Computed values

Cr2OSeCl2 in Pmm2 by rev-vdW-DF2 → atomic volume 19 Å³/atom
monoclinic sodium hydroxide in P21/m, uniaxial strain ∥ [001]: +1.6% by DFT-PBE → atomic volume 11 Å³/atom; vs lab value: unstrained NaOH (P21/m): volume = 10.98 Å³/atom (diffraction)
trigonal TaSi3C4 in P3m1, uniaxial strain ∥ [0001]: -0.8% by DFT-PBE → atomic volume 11 Å³/atom
hexagonal close-packed rhodium by MEAM (force field) → atomic volume 14 Å³/atom; vs lab value: Rh (Fm-3m): volume = 13.75 Å³/atom (diffraction)
cubic KSrHfBiO6 in F-43m, +0.75% isotropic strain within the (001) plane by PET-OMAD-S (machine-learned potential) → atomic volume 14 Å³/atom
monoclinic Al2S3 (aluminum sulfide) in Cc, -1.5% isotropic strain within the (001) plane by DFT-PBEsol → atomic volume 21 Å³/atom
trigonal ordered Cd0.5Zn0.5S0.75Se0.25 in P3m1 by MACE-MPA-0 (machine-learned potential) → atomic volume 24 Å³/atom
monoclinic ordered K0.5Na3.5MnO3 in C2/m by PBE+U → atomic volume 17 Å³/atom